First-principles data

| Formula | Space group | Case | Functional | Remark | Result | expt. |
|---|---|---|---|---|---|---|
| powellite (CaMoO₄) | - | point defect K_Ca, site fraction 1/4 | HSE06 | - | calculated widest gap near the Fermi level 4.097 eV; calculated gap between filled and empty levels 0.518 eV; net spin moment of the cell 1 μB; largest spin moment on one atom 0.230 μB | undoped CaMoO4 (I41/a): band gap = 3.87 eV (powder, optical band gap) |
| Mo₅S₆Se₄ | Cm | point defect Sᵢ⁰, periodic cell with 30 atoms | HSE06+D3(BJ) | - | calculated widest gap near the Fermi level 1.288 eV; calculated gap between filled and empty levels 1.288 eV | - |
| NaNiAsO4 | P-1 | neutral As vacancy, 42-atom cell | LDA | - | calculated widest gap near the Fermi level 0.218 eV; calculated gap between filled and empty levels 0.218 eV | - |
| Bi2Sb4Te9 | P3m1 | neutral Sb vacancy (site 4 of 4), 45-atom cell | HSE06+D3(BJ) | doubtful: the k-mesh, or the interpolation on it, may be too coarse | calculated widest gap near the Fermi level 0.472 eV | - |
| GaAl₃P₂As₂ | P-4m2 | point defect Al_Ga⁰, periodic cell with 32 atoms | TASK | - | calculated widest gap near the Fermi level 2.421 eV; calculated gap between filled and empty levels 2.421 eV | - |
| Na2Te3Mo3O16 | C2 | neutral O vacancy (site 1 of 8), 24-atom cell | r²SCAN-L | - | calculated widest gap near the Fermi level 1.335 eV; calculated gap between filled and empty levels 1.271 eV | undoped Na2Te3Mo3O16 (C2): band gap = 2.95 eV |
| ZrS₂Br₂ | - | point defect V_S⁰ (site 2 of 2) in a sheet, periodic cell with 30 atoms | HSE06 | - | calculated widest gap near the Fermi level 2.534 eV; calculated gap between filled and empty levels 2.534 eV | - |
| periclase (MgO) | - | point defect Be_Mg, site fraction 1/27 | RS-DDH | - | calculated widest gap near the Fermi level 7.739 eV; calculated gap between filled and empty levels 7.739 eV | undoped MgO (rock salt, Fm-3m): band gap = 7.83 eV |
| LiAg₂SbS₄ | I-4 | point defect Ag_Sb⁰, periodic cell with 32 atoms | HSE06 | doubtful: a missing or small moment may come from starting with too little spin, or none | calculated widest gap near the Fermi level 1.182 eV; calculated gap between filled and empty levels 0.000 eV | - |
| Ge₃Sb₂Se₂Te₄ | Cm | point defect V_Ge⁰ (site 1 of 3), periodic cell with 33 atoms | optB88-vdW | - | calculated widest gap near the Fermi level 0.302 eV; calculated gap between filled and empty levels 0.000 eV | - |
| Mg₂HgZn₃Te₆ | P3m1 | - | vdW-DF-cx | - | calculated widest gap near the Fermi level 0.761 eV; calculated gap between filled and empty levels 0.761 eV | - |
| B₅P₂AsSb₂ | R3m | point defect Bi_Sb (site 2 of 2), site fraction 1/6 | PBEsol | - | calculated widest gap near the Fermi level 0.256 eV; calculated gap between filled and empty levels 0.256 eV | - |
| MgCrF₆ | P312 | point defect V_F⁰, periodic cell with 24 atoms | HSE06 | doubtful | calculated widest gap near the Fermi level 1.899 eV | - |
| BaCa₂ZnSe₄ | Cmcm | - | EV93 | - | calculated widest gap near the Fermi level 2.188 eV; calculated gap between filled and empty levels 2.188 eV | - |
| Hf₂WIrO₈ | Cmmm | point defect V_O⁰ (next to 2 Hf and 1 Ir), periodic cell with 24 atoms | TPSSh | - | calculated widest gap near the Fermi level 1.048 eV; calculated gap between filled and empty levels 1.048 eV; net spin moment of the cell 1.999 μB; largest spin moment on one atom 0.783 μB | - |
| cubic Cs₂NaFeCl₆ | - | point defect V_Cl⁰, periodic cell with 30 atoms | HSE06 | doubtful: the run may have ended in a false, metastable or unconverged electronic or spin state | calculated widest gap near the Fermi level 1.086 eV; calculated gap between filled and empty levels 0.000 eV | Cs2NaFeCl6 (Fm-3m): optical gap = 2.1 eV (roughly, at room temperature, by optical absorption and photoluminescence, on a single crystal) |
| MgZn₆O₇ | Cm | - | DD-PBE0 | - | calculated widest gap near the Fermi level 3.330 eV; calculated gap between filled and empty levels 3.330 eV | - |
| Mg5Zn3O8 | P3m1 | neutral Mg vacancy (site 2 of 5), 48-atom cell | r2SCAN | - | calculated widest gap near the Fermi level 2.046 eV; calculated gap between filled and empty levels 0.000 eV | - |
| CuAlI₄ | I-4 | point defect In_Al, site fraction 1/5 | HSE06 | - | calculated widest gap near the Fermi level 3.194 eV; calculated gap between filled and empty levels 3.194 eV | - |
| Ga7Te10 | R32 | Pd substituting for Te (site 5 of 5), 1 in 20 | RS-DDH | - | calculated widest gap near the Fermi level 1.162 eV; calculated gap between filled and empty levels 1.162 eV | - |
| orthorhombic KNbO₃ | - | point defect Cs_K, site fraction 1/6 | r2SCAN | - | calculated widest gap near the Fermi level 2.653 eV; calculated gap between filled and empty levels 2.653 eV | - |
| Sr₂Bi₂O₇ | Imma | point defect Ti_Bi (site 1 of 2), site fraction 1/8 | HSE06 | - | calculated widest gap near the Fermi level 2.005 eV; calculated gap between filled and empty levels 2.005 eV; net spin moment of the cell 1 μB; largest spin moment on one atom 0.818 μB | - |
| ScIn₂N₃ | Immm | point defect Hg_In, site fraction 1/10 | mTASK | - | calculated widest gap near the Fermi level 1.179 eV; calculated gap between filled and empty levels 0.000 eV | - |
| Cs2MoCl4Br2 | I4/mmm | Rb substituting for Cs, 1 in 8 | HSE06 | doubtful | calculated widest gap near the Fermi level 1.400 eV | - |
| GaSe | - | As substituting for Se in a sheet, 1 in 18 | PBEsol | - | calculated widest gap near the Fermi level 1.434 eV; calculated gap between filled and empty levels 0.074 eV | - |
| Ga₃B₂As₅ | Imm2 | point defect V_Ga⁰ (site 1 of 2), periodic cell with 70 atoms | HSE06 | - | calculated widest gap near the Fermi level 0.711 eV; calculated gap between filled and empty levels 0.000 eV | - |
| HZn₂BO₄ | P2₁ | point defect Fe_Zn (site 2 of 2), site fraction 1/8 | HSE12s | - | calculated widest gap near the Fermi level 3.164 eV; calculated gap between filled and empty levels 3.164 eV; net spin moment of the cell 4 μB; largest spin moment on one atom 3.528 μB | undoped HZn2BO4 (P21): band gap = 5.33 eV (powder, 295 K, diffuse reflectance) |
| Ba4Bi2O | P21/m | - | AK13 | - | calculated widest gap near the Fermi level 1.740 eV; calculated gap between filled and empty levels 1.740 eV | - |
| In₂Al₂P₃As | R3m | - | HSE06 | - | calculated widest gap near the Fermi level 1.605 eV; calculated gap between filled and empty levels 1.605 eV | - |
| Hf₂Zr₂TiS₁₀ | Cm | point defect Ti_Zr⁰ (site 2 of 2), periodic cell with 30 atoms | HSE06+D3(BJ) | - | calculated widest gap near the Fermi level 1.344 eV; calculated gap between filled and empty levels 1.344 eV | - |
| La₂PoH₄ | R-3m | point defect V_La⁰, periodic cell with 49 atoms | r2SCAN | - | calculated widest gap near the Fermi level 1.410 eV; calculated gap between filled and empty levels 0.000 eV | - |
| rhombohedral BiAlO₃ | R3c | point defect In_Al, site fraction 1/8 | r²SCAN+D3(BJ)-ATM+SOC | - | calculated widest gap near the Fermi level 2.972 eV; calculated gap between filled and empty levels 2.972 eV | - |